Within hybrid DFT (HSE06), ZrTa2Hf3 (P4/mmm) is found to have an electronic DOS in a window of about ±0.2 eV centered on the Fermi energy of 1.332 states/eV per atom.

Within hybrid DFT (HSE06), rhombohedral Pt4Cu3 (R3) is found to have a lowest ω_opt(Γ) (< 0 if imaginary) of 92.26 cm^-1.

hexagonal WTaSi2 (P-6m2) was studied in BEEF-vdW, where its electronic DOS in a window of about ±0.2 eV centered on the Fermi energy equals 0.503 states/eV per atom and its ⟨vF⟩ equals 4.583 10⁵ m/s.

trigonal Mg4SnZnO6 (P-3m1) was studied in DFT (PBEsol) (remark: without LO-TO splitting), where its maximum zone-center phonon frequency (no LO-TO splitting) equals 631 cm^-1.

Within PBEsol+U+D3(BJ), rhombohedral Ba2BiSbO6 is found to have a lowest ω_opt(Γ) (< 0 if imaginary) of 23.07 cm^-1.

triclinic In4AlGaAs4Sb2 (P1) was studied in MACE-MPA-0 (machine-learned potential), where its volume equals 29.5 Å3/atom.

As measured, CaSO4 (Cmcm) has a thermal conductivity of 5.1 W/(m K) (anhydrite). anhydrite (CaSO4) was studied in DFT (r2SCAN), where its lowest ω_opt(Γ) (< 0 if imaginary) equals 60.79 cm^-1, its κl,avg (300 K) equals 5.806 W/m-K and its directionally averaged lattice thermal conductivity at room temperature without isotope scattering equals 5.856 W/m-K.

tetragonal TaZnAl2 (I-4m2) (constrained to the WZnAl2 lattice) was studied in DFT (PBEsol), where its 300 K lattice-scattering resistivity in the basal plane equals 13.04 μΩ-cm, its phonon-limited resistivity along the c axis at room temperature equals 11.16 μΩ-cm, its e-ph coupling constant equals 0.210 and its mean free path le of conduction electrons at room temperature equals 13.12 nm.

Within DFT (r2SCAN), cubic CsRbSiH6 (F-43m) is found to have a calculated Eg of 2.70 eV.

orthorhombic Nb2HfC3 (Immm) (constrained to the Nb2TiC3 lattice) was studied in DFT (r2SCAN), where its e-ph coupling constant equals 0.588 and its mean free path le of conduction electrons at room temperature equals 6.197 nm.

Within DFT (r2SCAN), tetragonal Ba2ScAgO4 (P4/mmm) is found to have a volume of 17.9 Å3/atom.

Within hybrid DFT (HSE06), tetragonal Li3PS4 (I-42m) is found to have a calculated minimum vertical band gap of 4.044 eV.

monoclinic Zn3Si2GeP6 (C2) was studied in DFT-LDA, where its volume equals 18.6 Å3/atom.

hexagonal Sc3Al4Ge2 (P-62m) was studied in hybrid DFT (HSE06), where its calculated Eg equals 0.00 eV.

Within DFT-LDA, Sc3SeS2 (Immm) is found to have a volume of 17.4 Å3/atom.

cubic RbTaF6 (Fm-3m) was studied in DFT (PBEsol), where its ν_VRH equals 0.342.

Within DFT (r2SCAN), monoclinic NaInSTe (Cc) is found to have a calculated Eg of 1.99 eV.

Within hybrid DFT (HSE06), InGaAl2P4 (P-42m) is found to have a calculated Eg of 2.34 eV.

Measurements on Co2P2O7 (C2/m) find a volume of 11.36 Å³/atom (298 K, diffraction). Within HISS, monoclinic Co2P2O7 (C2/m) is found to have a volume of 10.8 Å3/atom.

cubic CaMg2La (Fm-3m) was studied in r2SCAN+D4, where its calculated Eg equals 0.00 eV.

tetragonal RbCl2F (P4/mmm) ([100] axis strained uniaxially by +1%) was studied in vdW-DF-C09, where its E_strain equals 0.226 meV per atom and its uniaxial stress (tension positive) equals 0.290 GPa.

Experiment gives unstrained ZnO (P63mc) a highest zone-centre phonon of 551.7 cm⁻¹ (single crystal, 10 K, inelastic neutron scattering). Within PET-OMat-S (machine-learned potential), rock-salt ZnO (Fm-3m) (-1% uniaxial strain along [001]) (remark: without LO-TO splitting) is found to have a maximum zone-center phonon frequency (no LO-TO splitting) of 245 cm^-1.

Within revTPSS, trigonal Zr3NbAl2C2 (P3m1) is found to have a calculated Eg of 0.00 eV.

orthorhombic BaZnAuGa2 (Imm2) was studied in DFT (r2SCAN), where its volume equals 22.4 Å3/atom.

monoclinic MgRuSn2O6 (C2/m) was studied in DFT (r2SCAN) (remark: doubtful: it relaxed to a cell whose proportions differ from the given one's by over 8%), where its bulk modulus B0 equals 129 GPa.

Within OFR2, cubic LiNi2Sb (Fm-3m) is found to have a formation energy per atom of -0.28 eV atom⁻¹.

Zn5S4Te (I-4m2) was studied in DFT (PBEsol), where its volume equals 20.8 Å3/atom.

Ti2ZnN MAX phase ([1-100] axis strained uniaxially by -1.2%) was studied in r2SCAN+rVV10, where its electronic DOS in a window of about ±0.2 eV centered on the Fermi energy equals 0.518 states/eV per atom, its E_strain equals 1.809 meV per atom and its uniaxial stress (tension positive) equals -3.441 GPa.

monoclinic ZrSnSe4 (P2/m) was studied in rVV10, where its formation energy per atom equals -0.76 eV atom⁻¹.

orthorhombic Ba2Ag2In (Immm) was studied in DFT (PBEsol), where its polycrystalline P-wave velocity equals 2.912 km s⁻¹, its isotropic aggregate VS equals 1.512 km s⁻¹ and its ΘD (elastic) equals 162.4 K.

Within MACE-MPA-0 (machine-learned potential), orthorhombic Nb5Ag (Cmmm) ([100] axis strained uniaxially by -1.5%) is found to have a lowest ω_opt(Γ) (< 0 if imaginary) of 74.76 cm^-1.

trigonal ZrPb2S5Se (P3m1) was studied in DFT-LDA (remark: without LO-TO splitting), where its maximum zone-center phonon frequency (no LO-TO splitting) equals 305 cm^-1.